Computed values

## CePO4 (space group P21/c)
DFT-HSE06 results
enthalpy of formation: -3.18 eV/atom
measured: formation enthalpy = -1939 kJ/mol (monoclinic)

## filled skutterudite CeRu4P12
rev-vdW-DF2 results
lattice constant a: 8.073 Å
measured: a = 8.038 Å (X-ray diffraction)

## CaC2-type lutetium dicarbide
DFT-PBE results
lattice constant a: 3.571 Å
c-axis length: 6.044 Å
measured: a = 3.563, c = 5.964 Å (diffraction)

## smithsonite (ZnCO3) (space group R-3c)
rVV10 results
orientation-averaged shear modulus G: 51.6 GPa
polycrystalline Young's modulus E: 136 GPa
isotropic Poisson's ratio: 0.317
single-crystal elastic constant C11: 241 GPa
single-crystal elastic constant C12: 110 GPa
single-crystal elastic constant C13: 77.4 GPa

## monoclinic SnGeS3 (space group P2_1/c)
r2SCAN+rVV10 results
enthalpy of formation: -0.45 eV/atom

## monoclinic RbInS2 (space group C2/c)
B3LYP results
lattice constant a: 11.420 Å
b-axis lattice constant: 11.419 Å
c-axis length: 15.935 Å
β angle: 100.36 degrees
measured: a = 11.065, b = 11.064, c = 15.58 Å (single crystal, 153 K, single-crystal X-ray diffraction, on the paper's own axes)

## orthorhombic CaMn2O4 (space group Pbcm)
B3LYP results
Debye temp.: 580 K

## marcasite-type iron diselenide
r2SCAN+D4 results
K0: 128 GPa
measured: bulk modulus = 121.6 GPa (marcasite type (ferroselite), single crystal, 298 K, second-order Birch-Murnaghan fit to 46 GPa, X-ray diffraction under pressure)